Computed values

At the PBE+U level, PtMnLi$_2$O$_4$ (P2/c, No. 13) shows a net magnetization of 0.0 μ_B/atom. According to PBE, Co$_3$RuSi$_4$ (R3, No. 146) (+4.5% shear strain between [0001] and [1-100]) has a net magnetization of 0.1 μ_B/atom. At the PBEsol level, VSiC$_2$ (P3m1, No. 156) (spins ferromagnetic) shows a net magnetization of 0.1 μ_B/atom. According to PBEsol, Pd$_7$Fe$_3$Mn$_2$ (Fmmm, No. 69) (on the lattice of Mn2Fe3Ni7) has a net magnetization of 1.0 μ_B/atom. At the LDA level, CuFeSe2 (P3m1) shows a net magnetization of 0.9 μ_B/atom. According to HSEsol, CrWN$_2$ (P3m1, No. 156) has a net magnetization of 0.5 μ_B/atom. According to PBEsol, cubic double perovskite Pb$_2$CoTeO$_6$ (remark: not the ground state) has a net magnetization of 0.3 μ_B/atom. According to rev-vdW-DF2, Co3Ni2Cu (P-3m1) has a net magnetization of 1.0 μ_B/atom. At the WC level, rutile MnF$_2$ (P4$_2$/mnm, No. 136) shows a net magnetization of 0.0 μ_B/atom. At the LDA level, CoRh (P$\bar{6}$m2, No. 187) (+1% biaxial strain in the (0001) plane) shows a net magnetization of 0.9 μ_B/atom. At the SCAN level, FeNiO2 (C2/m) shows a net magnetization of 0.0 μ_B/atom. Measurements on NiFe3N (Pm-3m) find a saturation moment per atom of 1.44 μB. At the LDA level, NiFe$_3$N (Pm$\bar{3}$m, No. 221) shows a net magnetization of 1.0 μ_B/atom. At the HSE06 level, a 2D sheet of VTiSe$_2$Te$_2$ shows a net magnetization of 0.3 μ_B/atom. Measurements on GaPtMn (P63/mmc) find a net moment of 1.1 μB/atom (saturated by a field of about 0.5 T along c, from 2 to 50 K, by magnetometry, on a single crystal). At the PBE level, hexagonal GaPtMn (spins alternating (0001) planes) shows a net magnetization of 0.0 μ_B/atom. At the r²SCAN level, MnFePtNi (Cmmm) (at 3 GPa) shows a net magnetization of 1.7 μ_B/atom. Measurements on unstrained ZnCr2S4 (Fd-3m) find a saturation moment per atom of 0.8571 μB (single crystal, in a saturating field, 1.5 K, pulsed-field magnetisation). According to r²SCAN, spinel ZnCr2S4 (Fd-3m) (-1.5% uniaxial strain along [001]) has a net magnetization of 0.9 μ_B/atom.